First-principles data

DFT (r2SCAN) predicts that PdAsS [Pmn2$_1$, no. 31] has a cell volume per atom of 18.5 Å^3/atom. Measurements on PdAsS (P213) find a volume of 17.56 Å³/atom (diffraction).